First-principles data

Calculations on monoclinic AlCa2LiMg2N4 (P2_1/c) with DFT (r2SCAN) yield a compression modulus of 112 GPa.

Calculations on tetragonal CdS4SiTl2 (I-42m) with DFT (r2SCAN) yield a compression modulus of 32 GPa.

With G0W0 from r2SCAN, we obtain for monoclinic ZrWMoO8 (zirconium tungstomolybdate) (P2_1) a calculated E_g (G0W0) of 3.18 eV.

With r2SCAN+rVV10, we obtain for KTmZrSe4 (P21/c) a heat of formation of -1.83 eV per atom.

Calculations on hexagonal Mn18Sc3Sn19 (P6/mmm) with DFT (r2SCAN) yield a compression modulus of 56 GPa.

Calculations on RbK2VSe3S (Pnma) with r2SCAN+rVV10 yield a modulus of rigidity (G) of 12 GPa and an E of 29 GPa.

Calculations on tetragonal Al2GeMgSb4 (I-42m) with G0W0 from r2SCAN (with r2SCAN's spin-orbit coupling added) yield a calculated smallest direct gap from G0W0 with spin-orbit coupling of 1.52 eV and a calculated offset of the smallest direct gap above the band gap in G0W0 with SOC of 0.44 eV.

With DFT (r2SCAN), we obtain for monoclinic Al15BCo15Ru (Pc) a calculated band gap of 0.00 eV.

Calculations on tetragonal Co5Pt4 (I4/mmm) with DFT (r2SCAN) yield a modulus of rigidity (G) of 102 GPa and an E of 266 GPa.

With DFT (r2SCAN), we obtain for trigonal W35C37H (P3m1) (without spin polarization) a heat of formation of -0.07 eV per atom.

With r2SCAN+rVV10, we obtain for orthorhombic Ag2Cs2SiTe4 (Ibam) a mass per unit volume of 5.49 g/cm3, a decomposition energy (negative if stable) of -7 meV per atom and an E_coh per atom of 3.14 eV per atom.

Calculations on Zr4MoC5 (I4/m) with DFT (r2SCAN) yield a mass per unit volume of 6.97 g/cm3, a decomposition energy (negative if stable) of 66 meV per atom, an E_coh per atom of 7.42 eV per atom and a total density of states (TDOS) at E_F of 0.34 per eV per atom.

Calculations on rhombohedral O2ScZr2 (R-3m) with DFT (r2SCAN) yield a net spin moment of 0.00 μB/atom.

When Mg3P2 (Pn-3m) is measured, the volume is 20.75 Å³/atom (diffraction). Calculations on Mg3P2 (P42/nmc) with DFT (r2SCAN) yield an atomic volume of 21.8 Å³ per atom.

With DFT (r2SCAN), we obtain for orthorhombic AlCuLa2O6 (Pmna) a largest site-resolved magnetic moment of 0.81 Bohr magnetons, a μ_0M of 0.00 T and a lowest energy among non-FM spin configurations, referenced to FM of -168 meV per magnetic atom.

With r2SCAN+rVV10, we obtain for the (101) facet of orthorhombic Cl4Li2Mg (Imma) a surface energy γ of 0.32 J m⁻².